{"formula": "W4N3", "sg": "I4/mmm", "xc": "PBE", "density of states N(E) averaged over approximately EF ± 0.2 eV [states/eV per atom]": 0.690}
{"formula": "orthorhombic NiTiGe2", "sg": "Pmn2_1", "xc": "PBEsol", "density of states N(E) averaged over approximately EF ± 0.2 eV [states/eV per atom]": 0.418}
{"formula": "PbSiP2", "sg": "P3m1", "case": "-1.5% biaxial strain in the (0001) plane, other dimensions held", "xc": "optB88-vdW", "density of states N(E) averaged over approximately EF ± 0.2 eV [states/eV per atom]": 0.095}
{"formula": "tetragonal MoNbN2", "sg": "P4/mmm", "xc": "LDA", "density of states N(E) averaged over approximately EF ± 0.2 eV [states/eV per atom]": 0.622, "average Fermi velocity [10⁵ m/s]": 5.422}
{"formula": "rhombohedral PtNi", "sg": "R-3m", "case": "[0001], [11-20] shear strain component = +4.5%", "xc": "PBEsol", "density of states N(E) averaged over approximately EF ± 0.2 eV [states/eV per atom]": 1.444, "average Fermi velocity [10⁵ m/s]": 3.365, "spin polarization near EF [%]": -65.69, "largest on-site spin moment [μB]": 0.755, "E_strain [meV/atom]": 8.231, "shear stress [GPa]": 4.414, "experiment": "unstrained Ni0.5Pt0.5 (alloy, Fm-3m): ordered moment 0.28 μB (for Ni, magnetic diffuse neutron scattering)"}
{"formula": "Ni", "case": "+1.5% (001) biaxial strain", "xc": "PBE", "density of states N(E) averaged over approximately EF ± 0.2 eV [states/eV per atom]": 1.724, "average Fermi velocity [10⁵ m/s]": 2.745, "spin polarization near EF [%]": -80.00, "largest on-site spin moment [μB]": 0.667, "E_strain [meV/atom]": 3.608, "average in-plane stress (tensile positive) [GPa]": 3.447, "experiment": "unstrained Ni (Fm-3m): ordered moment 0.62 μB (for Ni, neutron scattering)"}
{"formula": "orthorhombic CuCoSi2", "sg": "Pmn2_1", "xc": "PBEsol", "density of states N(E) averaged over approximately EF ± 0.2 eV [states/eV per atom]": 0.359}
{"formula": "MoSeTe", "case": "2D sheet, under an in-plane biaxial strain of +1.5%", "xc": "RPBE", "remark": "doubtful", "density of states N(E) averaged over approximately EF ± 0.2 eV [states/eV per atom]": 0.196}
{"formula": "cubic GaS", "sg": "Fm-3m", "xc": "optB88-vdW", "density of states N(E) averaged over approximately EF ± 0.2 eV [states/eV per atom]": 0.450}
{"formula": "monoclinic ZrSnTiSe6", "sg": "Cm", "xc": "LDA", "density of states N(E) averaged over approximately EF ± 0.2 eV [states/eV per atom]": 0.246}
{"formula": "monoclinic Ni2PdPtGe4", "sg": "Pm", "case": "uniaxial strain ε = -3.6% along [010]", "xc": "PBEsol", "density of states N(E) averaged over approximately EF ± 0.2 eV [states/eV per atom]": 0.330, "uniaxial tensile stress (negative in compression) [GPa]": -2.771}
{"formula": "trigonal WTa2C3", "sg": "P-3m1", "xc": "RPBE", "density of states N(E) averaged over approximately EF ± 0.2 eV [states/eV per atom]": 0.373}
{"formula": "Ni3Cu3Sn2", "sg": "Pmm2", "xc": "optB88-vdW", "density of states N(E) averaged over approximately EF ± 0.2 eV [states/eV per atom]": 0.555}
{"formula": "orthorhombic MoTa", "sg": "Cmmm", "xc": "PBE", "density of states N(E) averaged over approximately EF ± 0.2 eV [states/eV per atom]": 0.666, "average Fermi velocity [10⁵ m/s]": 6.983}
{"formula": "Zr2V3W4Mo", "sg": "Cmm2", "case": "+2% uniaxial strain along [010]", "xc": "PBEsol", "density of states N(E) averaged over approximately EF ± 0.2 eV [states/eV per atom]": 0.936, "E_strain [meV/atom]": 4.006, "uniaxial tensile stress (negative in compression) [GPa]": 4.297}
{"formula": "rhombohedral TiKPBr", "sg": "R3m", "xc": "PBE", "density of states N(E) averaged over approximately EF ± 0.2 eV [states/eV per atom]": 0.497, "average Fermi velocity [10⁵ m/s]": 0.936, "spin polarization near EF [%]": 95.65, "largest on-site spin moment [μB]": 0.757}
{"formula": "Ti3CN2", "sg": "Immm", "case": "+1.2% biaxial strain in the (010) plane", "xc": "PBEsol", "density of states N(E) averaged over approximately EF ± 0.2 eV [states/eV per atom]": 0.362, "E_strain [meV/atom]": 5.507, "average in-plane stress (tensile positive) [GPa]": 7.692}
{"formula": "cubic HgNdMgNa", "sg": "F-43m", "case": "uniaxial strain ε = -1% along [001]", "xc": "r2SCAN", "remark": "not the ground state", "density of states N(E) averaged over approximately EF ± 0.2 eV [states/eV per atom]": 1.669, "average Fermi velocity [10⁵ m/s]": 1.877, "spin polarization near EF [%]": 44.47, "largest on-site spin moment [μB]": 3.265, "E_strain [meV/atom]": -4.595, "uniaxial tensile stress (negative in compression) [GPa]": -0.048}
{"formula": "cubic SnAuInLi", "sg": "F-43m", "xc": "r2SCAN", "density of states N(E) averaged over approximately EF ± 0.2 eV [states/eV per atom]": 0.426}
{"formula": "rhombohedral MoTi", "sg": "R-3m", "xc": "WC", "density of states N(E) averaged over approximately EF ± 0.2 eV [states/eV per atom]": 1.237, "average Fermi velocity [10⁵ m/s]": 4.208}
{"formula": "tetragonal ordered Si0.5Ge0.5", "sg": "I-4m2", "xc": "PBEsol", "density of states N(E) averaged over approximately EF ± 0.2 eV [states/eV per atom]": 0.360, "average Fermi velocity [10⁵ m/s]": 13.33}
{"formula": "tetragonal Zr2NbO6", "sg": "I4/mmm", "xc": "PBEsol", "density of states N(E) averaged over approximately EF ± 0.2 eV [states/eV per atom]": 0.514}
{"formula": "orthorhombic ordered W0.5Mo0.5", "sg": "Cmmm", "xc": "PBEsol", "density of states N(E) averaged over approximately EF ± 0.2 eV [states/eV per atom]": 0.541, "ΔE (vs. Imma phase) [meV/atom]": 5.38}
{"formula": "Ta2NiS4", "case": "2D sheet, in the LiTa2S4 lattice", "xc": "PBE", "density of states N(E) averaged over approximately EF ± 0.2 eV [states/eV per atom]": 0.530}
{"formula": "ZrNb4N5", "sg": "Immm", "xc": "PBE+SOC", "density of states N(E) averaged over approximately EF ± 0.2 eV [states/eV per atom]": 0.358}
{"formula": "GaGe", "sg": "F-43m", "xc": "optB86b-vdW", "density of states N(E) averaged over approximately EF ± 0.2 eV [states/eV per atom]": 0.594, "average Fermi velocity [10⁵ m/s]": 7.437}
{"formula": "cubic CuRuTaTi", "sg": "F-43m", "case": "-1.6% (001) biaxial strain", "xc": "PBE", "density of states N(E) averaged over approximately EF ± 0.2 eV [states/eV per atom]": 0.812, "average Fermi velocity [10⁵ m/s]": 2.549, "E_strain [meV/atom]": 0.970, "average in-plane stress (tensile positive) [GPa]": -0.441}
{"formula": "tetragonal Nb2SrCaO6", "sg": "P4/mmm", "xc": "PBEsol", "density of states N(E) averaged over approximately EF ± 0.2 eV [states/eV per atom]": 0.239}
{"formula": "orthorhombic ordered AgCd0.5Mg0.5", "sg": "Pmm2", "case": "in the Ag2CdTl lattice", "xc": "LDA", "density of states N(E) averaged over approximately EF ± 0.2 eV [states/eV per atom]": 0.381}
{"formula": "hcp Co", "case": "initial symmetry P-3m1", "xc": "RPBE", "density of states N(E) averaged over approximately EF ± 0.2 eV [states/eV per atom]": 0.861, "spin polarization near EF [%]": -65.85, "largest on-site spin moment [μB]": 1.631, "experiment": "ordered moment 1.71 μB (powder, for Co)"}
{"formula": "tetragonal Cu2RuTa", "sg": "P4/mmm", "xc": "PBE", "density of states N(E) averaged over approximately EF ± 0.2 eV [states/eV per atom]": 0.652, "average Fermi velocity [10⁵ m/s]": 3.480, "arithmetic mean of the Voigt and Reuss shear moduli [GPa]": 64.20, "E_Hill [GPa]": 174.0, "elastic stiffness coefficient c11 [GPa]": 274.4, "elastic stiffness coefficient c12 [GPa]": 201.2}
{"formula": "BaSrCu2O4", "sg": "Amm2", "case": "+0.8% uniaxial strain along [100]", "xc": "PBEsol", "density of states N(E) averaged over approximately EF ± 0.2 eV [states/eV per atom]": 0.183}